- layered perovskite NaLaTiO4: r2SCAN mean on-site interatomic force constant (IFC) for Na 35 N/m, mean on-site interatomic force constant (IFC) for La 200 N/m, mean on-site interatomic force constant (IFC) for Ti 478 N/m, mean on-site interatomic force constant (IFC) for O 180 N/m
- low clinoenstatite MgSiO3: HSE06 high-frequency dielectric constant 2.69, refr. index 1.64, linear birefringence 0.010, reflectivity below the band gap 0.059, electronic polarizability αe 4.46 Å³ per formula unit; vs observed: refractive index = 1.66 (clinoenstatite, at 589 nm), size of the birefringence = 0.009 (clinoenstatite, single crystal, at 589 nm); MgSiO3 (Pbca): electronic permittivity = 2.69 (along b, 60 K, polarised infrared reflectance)
- monoclinic KSeO2F [P2_1/m]: r2SCAN E_f -1.65 eV/atom
- cubic Hf3SiO8 [P-43m]: r2SCAN root-mean-square displacement of Hf along one axis at 0 K 0.027 Å, root-mean-square displacement of Si along one axis at 0 K 0.039 Å, root-mean-square displacement of O along one axis at 0 K 0.051 Å
- orthorhombic Cs2AgNbS4 [Fddd], electrons: r2SCAN + spin-orbit coupling thermoelectric power (TEP) at 600 K with doping of 1e+18 per cubic centimetre -761 μV/K, thermoelectric power (TEP) at 600 K with doping of 1e+19 per cubic centimetre -562 μV/K, thermoelectric power (TEP) at 600 K with doping of 1e+20 per cubic centimetre -364 μV/K, thermoelectric power (TEP) at 600 K with doping of 1e+21 per cubic centimetre -171 μV/K
- rhombohedral GaAlO3 [R32]: r2SCAN mean on-site interatomic force constant (IFC) for Ga 308 N/m, mean on-site interatomic force constant (IFC) for Al 313 N/m, mean on-site interatomic force constant (IFC) for O 273 N/m
- monoclinic SrSiN2 [P2_1/c], electrons: r2SCAN + spin-orbit coupling thermoelectric power (TEP) at 600 K with doping of 1e+18 per cubic centimetre -538 μV/K, thermoelectric power (TEP) at 600 K with doping of 1e+19 per cubic centimetre -346 μV/K, thermoelectric power (TEP) at 600 K with doping of 1e+20 per cubic centimetre -191 μV/K, thermoelectric power (TEP) at 600 K with doping of 1e+21 per cubic centimetre -98 μV/K
- cubic NaBa4B3N6 [Im-3m], electrons: r2SCAN + spin-orbit coupling thermoelectric power (TEP) at 300 K with doping of 1e+18 per cubic centimetre -488 μV/K, thermoelectric power (TEP) at 300 K with doping of 1e+19 per cubic centimetre -305 μV/K, thermoelectric power (TEP) at 300 K with doping of 1e+20 per cubic centimetre -159 μV/K, thermoelectric power (TEP) at 300 K with doping of 1e+21 per cubic centimetre -58 μV/K